Simulation summary

Calculations on ilmenite-type zinc metagermanate (R$\bar{3}$, no. 148) with r2SCAN+D3(BJ)-ATM yield a lowest optical phonon at the zone centre (negative if imaginary) of 135.0 cm⁻¹, a mean electronic relative permittivity of 3.998, a long-wavelength refractive index (mean over directions) of 1.999 and a birefringence (extraordinary less ordinary index) of -0.043.

With r²SCAN, we obtain for K$_{3}$HCl$_{2}$ (P$\bar{3}$m1, no. 164) a volume of 28.6 Å³/atom.

Calculations on In$_{4}$Sb$_{3}$Bi (P$\bar{4}$3m, no. 215) (+4.5% biaxial strain in the (001) plane, other dimensions held) with PBEsol yield a lowest optical phonon at the zone centre (negative if imaginary) of 36.49 cm⁻¹.

Calculations on cubic perovskite SrFeO3 (Pm-3m) with LDA yield a net magnetic moment of 0.66 μB/atom. In the lab, it shows a saturation moment per atom of 0.7 μB (in a saturating field, 4 K, pulsed-field magnetization along [111]).